TM run on tetragonal La₂Ir₄GePb₃ (P4̄m2) (remark: doubtful: it includes the strain energy of another functional's geometry) finished: enthalpy of formation = -0.22 eV per atom
PBEsol run on tetragonal Ni₄Ag₃ (I4/mmm) finished: enthalpy of formation = 0.18 eV per atom
PBEsol run on monoclinic Sr₂IrZn (P2₁/m) finished: enthalpy of formation = -0.24 eV per atom
MS0 run on delafossite CuFeO2 (R-3m) (remark: doubtful: it includes the strain energy of another functional's geometry) finished: enthalpy of formation = -1.10 eV per atom [experimental value: formation enthalpy = -512.9 kJ/mol (298 K, Kubaschewski's thermochemical tables)]
r2SCAN+D3(BJ) run on monoclinic HfZr₂S₃Se₃ (Cm) finished: enthalpy of formation = -1.72 eV per atom
r2SCAN run on trigonal TiMoSi₂C₄ (P3m1) finished: enthalpy of formation = 0.01 eV per atom
PBEsol run on rhombohedral Sc₄IrCoPt₂ (R3̄m) finished: enthalpy of formation = -0.93 eV per atom
TM run on tetragonal RuPt₂Ni₂Al₅ (P4mm) (remark: doubtful: it includes the strain energy of another functional's geometry) finished: enthalpy of formation = -0.77 eV per atom
PBEsol run on hexagonal Ti₃IrPdIn₃ (P6̄) finished: enthalpy of formation = -0.49 eV per atom
MACE-MPA-0 (machine-learned potential) run on tetragonal MnFe₂PdNi₂ (P4mm) finished: enthalpy of formation = -0.03 eV per atom
PBEsol run on PdPt3Si8 (Pm-3m) finished: enthalpy of formation = -0.45 eV per atom
BEEF-vdW run on tetragonal DyCu₂Pb₂ (I4/mmm) (remark: doubtful: it includes the strain energy of another functional's geometry) finished: enthalpy of formation = 0.00 eV per atom